First-principles data

Crystal, Space group, Case, Theory, Remark, Result, lab value
ordered In0.25Al0.75Sb, No. 6, -, DFT-PBE, -, crystal density 4.478 g/cm^3; mean distance to the closest neighbouring atom 2.713 Å; cell length a 7.347 Å; b 4.459 Å; c lattice constant 7.729 Å; β angle of the conventional unit cell 90.01 °, -
ordered Ga0.5Al0.5N, No. 156, -1.5% (0001) biaxial strain, PET-OMAD-S (machine-learned potential), -, atomic volume 10.7 Å³/atom, -
Ag, -, -, DFT-r2SCAN, -, atomic volume 17.3 Å³/atom, "volume 17.05 Å³/atom (293 K, diffraction)"
β-Si3N4, P63/m, started as P63, HSE03, -, computed E_gap 5.50 eV, Si3N4 (amorphous): band gap 5.0 eV (approximate value)
SnGe4SiN8, No. 6, -, MACE-MPA-0+D3(BJ) (machine-learned potential), -, K0 169 GPa, -
SnGeSiSe6, No. 3, "+1.6% biaxial strain in (100), no Poisson relaxation", HSE06@PBE, -, computed Eg^dir 0.988 eV, -
Li6CdZn, R-3m, -, DFT-PBEsol, -, cell length a 4.558 Å; c lattice constant 22.32 Å; crystal density 2.722 g/cm^3; mean distance to the closest neighbouring atom 2.747 Å; minimum first-shell distance around Li 2.708 Å; longest Li bond length in the first coordination shell 3.251 Å, -
Ga2SeS, -, "sheet, -0.5% biaxial strain in its plane", PET-OMAD-S (machine-learned potential), -, strain energy 0.433 meV/atom; avg. in-plane σ2D (tension > 0) -0.486 N/m, -
Ti2VCu3, No. 156, at 2 GPa, DFT (LDA), -, atomic volume 12.5 Å³/atom, -
Zn4SSe2Te, No. 25, -, DFT-PBEsol, -, min. optical phonon freq. at Γ (imag. as negative) 50.41 cm-1, -
Ta2VC3, No. 139, -, PET-OMat-S (machine-learned potential), without LO-TO splitting, ω_max(Γ) 748 cm-1, -
ordered Sn1.5Ge0.5C, No. 186, -1.5% (11-20) biaxial strain, PET-OMAD-S (machine-learned potential), -, strain energy 4.389 meV/atom; ⟨σ∥⟩ (tension positive) -2.458 GPa, -
ZnTe, No. 63, -, DFT-PBEsol, doubtful, electronic density of states near the Fermi level (within about 0.4 eV) 0.287 states/eV per atom, -
Cd5S3SeTe, Imm2, -, SCAN, doubtful, reciprocal of the direction-averaged inverse hole effective mass 0.300 mₑ, -
ordered Mg0.5Zn0.5O, No. 156, -, DFT-PBEsol, -, formation enthalpy -2.10 eV per atom, -
ordered Cd0.75Mg0.25, No. 166, -, DFT (LDA), -, electronic density of states near the Fermi level (within about 0.2 eV) 0.356 states/eV per atom; avg. Fermi velocity vF 10.55 10⁵ m/s, -